DFT results

hexagonal Co3Pd in P-6m2, No. 187
functional: DFT (r2SCAN)
net spin moment: 1.5 μ_B/atom

MnPtGe in P63/mmc, spins ferromagnetic
functional: DFT (PBEsol)
net spin moment: 1.2 μ_B/atom
experiment: MnPtGe (P-62c): saturation moment per atom 1.1 μB (powder, 1.8 K, SQUID magnetometry)

double perovskite La2CrFeO6 in R-3, No. 148, -1% uniaxial strain parallel to [0001]
functional: AM05
remark: not the ground state
net spin moment: 0.7 μ_B/atom

CrSnO3 in R3
functional: DFT (PBEsol)
remark: not the ground state
net spin moment: 0.0 μ_B/atom

cubic CoPt in Pm-3m, No. 221
functional: DFT (PBEsol)
net spin moment: 1.1 μ_B/atom
experiment: CoPt (tetragonal, P4/mmm): saturation moment per atom 1.18 μB (low temperature)

hexagonal MnTe in P63/mmc, No. 194, at a pressure of 1 GPa
functional: DFT (PBEsol)
net spin moment: 0.0 μ_B/atom

cubic MnZn3 in Pm-3m, No. 221
functional: RPBE
net spin moment: 0.5 μ_B/atom

BaVO3 in Pm-3m
functional: hybrid DFT (HSE06)
net spin moment: 0.2 μ_B/atom

Ag6Ni6MnO14 in R-3
functional: DFT (r2SCAN)
net spin moment: 0.3 μ_B/atom

hexagonal CoPd in P-6m2, No. 187, using the CoAg cell parameters
functional: DFT (PBEsol)
net spin moment: 1.1 μ_B/atom
experiment: unstrained CoPd (phase not stated): saturation moment per atom 1.16 μB

Li4Rh3CoO8 in P-1
functional: PBE+U
net spin moment: 0.2 μ_B/atom

monoclinic HfTi2VO8 in P2, No. 3, +2% uniaxial strain parallel to [010]
functional: DFT (PBE)
net spin moment: 0.1 μ_B/atom